Simulation summary

LiAgGa2S4 (I-42m) by PBEsol → volume per atom 20.2 A^3/atom
As₂Cd₃HgP₂Sb₄ (Cm, no. 8) by MACE-MPA-0 (machine-learned potential) → volume per atom 26.8 A^3/atom
W2CuAl (Pmmm) by EAM (force field) → volume per atom 16.0 A^3/atom
GeTi (Pnma, no. 62) by PBEsol → volume per atom 15.6 A^3/atom
AuB₂Hf₂ (Cmmm, no. 65) by r2SCAN → volume per atom 13.7 A^3/atom
AlV₃ (P4/mmm, no. 123) by MACE-MPA-0 (machine-learned potential) → volume per atom 13.8 A^3/atom
Sc2O2Se (P-3m1) by SevenNet-l3i5 (machine-learned potential) → volume per atom 14.8 A^3/atom
rutile tin(IV) oxide (P4₂/mnm, no. 136) by LDA → volume per atom 11.7 A^3/atom [experiment: volume = 11.91 Å³/atom (diffraction)]
InTe (indium(II) telluride) (Cm, no. 8) by HSE06+D3 → volume per atom 36.4 A^3/atom [experiment: InTe (Fm-3m): volume = 29.22 Å³/atom (diffraction)]
AgCo₄CuNi₆ (I4/mmm, no. 139) by PBEsol → volume per atom 11.0 A^3/atom
FeCoSn4 (I422) by PBEsol → volume per atom 17.9 A^3/atom
LaNi2Si2 (I4/mmm) by LAK → volume per atom 16.7 A^3/atom
D019 InSc₃ by r²SCAN+SOC → volume per atom 23.2 A^3/atom [experiment: volume = 23.13 Å³/atom (diffraction)]
NTeZr₂ (P6₃/mmc, no. 194) by PET-MAD-S 1.6 (machine-learned potential) → volume per atom 17.6 A^3/atom
antifluorite dilithium oxide, -4.5% (110) biaxial strain by r2SCAN → volume per atom 7.4 A^3/atom [experiment: unstrained Li2O (Fm-3m): volume = 8.18 Å³/atom (diffraction)]
Cl₂CuK (I4̄2d, no. 122), +1.5% (001) biaxial strain by CHGNet 0.3.0 (machine-learned potential) → volume per atom 25.0 A^3/atom
SrNiRuGe2 (I-4m2), -1.5% biaxial strain in the (001) plane by HSE06 → volume per atom 18.2 A^3/atom
OScZr₃ (Pm3̄m, no. 221) by r²SCAN+rVV10 → volume per atom 18.8 A^3/atom
MgO₃Zn₂ (P3m1, no. 156) by PET-OMat-S+D3(BJ) (machine-learned potential) → volume per atom 12.1 A^3/atom
Cu₈NbTaTi₂ (C2/m, no. 12), -1% (010) biaxial strain by HSE06 → volume per atom 13.2 A^3/atom
Pt₅Rh (P2/m, no. 10) by r²SCAN-L → volume per atom 15.4 A^3/atom
elpasolite cesium lithium lanthanum chloride by HSE06 → volume per atom 31.4 A^3/atom
SnC (tin monocarbide) (P4₂/mnm, no. 136), +1% [001] uniaxial strain by PBEsol → volume per atom 16.8 A^3/atom
Ca₃S₂Te (P3̄m1, no. 164), -1.5% (0001) biaxial strain by r2SCAN → volume per atom 25.6 A^3/atom